Calculated properties

With PET-MAD-S 1.6 (machine-learned potential), we obtain for tetragonal AlInBaTe4 (No. 125) an E_f of -1.06 eV atom⁻¹. With LDA, we obtain for Ba3Sr (I4/mmm) an E_f of 0.02 eV atom⁻¹. Calculations on trigonal PbCs2Cl6 (No. 164) with r2SCAN+rVV10 yield an E_f of -1.65 eV atom⁻¹. With OFR2, we obtain for rhombohedral Zn4CdS2Te3 (No. 160) (remark: doubtful: it includes the strain energy of another functional's geometry) an E_f of -0.58 eV atom⁻¹. Calculations on orthorhombic InSbS3 (No. 36) with vdW-DF3-opt2 yield an E_f of -0.50 eV atom⁻¹. Calculations on full-Heusler SnCo2Mn with revTPSS (remark: doubtful: it includes the strain energy of another functional's geometry) yield an E_f of -0.23 eV atom⁻¹. In experiments on SnCo2Mn (Fm-3m), the formation enthalpy is -62.41 kJ/mol (powder, 298 K, high-temperature direct synthesis calorimetry). Calculations on trigonal HgCd5S6 (No. 157) with GGA-PBEsol yield an E_f of -0.57 eV atom⁻¹. With GGA-PBEsol, we obtain for tetragonal Mo2ZrHfSi2 (No. 107) an E_f of -0.66 eV atom⁻¹. Calculations on Ga2SbN2As (P3m1) with LDA yield an E_f of 0.08 eV atom⁻¹. With SevenNet-l3i5 (machine-learned potential), we obtain for rhombohedral SrRbCsS2O8 (No. 160) an E_f of -2.02 eV atom⁻¹. With LDA, we obtain for orthorhombic ScCa2N3 (No. 71) an E_f of -1.43 eV atom⁻¹. With LDA+SOC, we obtain for Au3TaS3Te (R3m) (remark: doubtful: it includes the strain energy of another functional's geometry) an E_f of -0.32 eV atom⁻¹.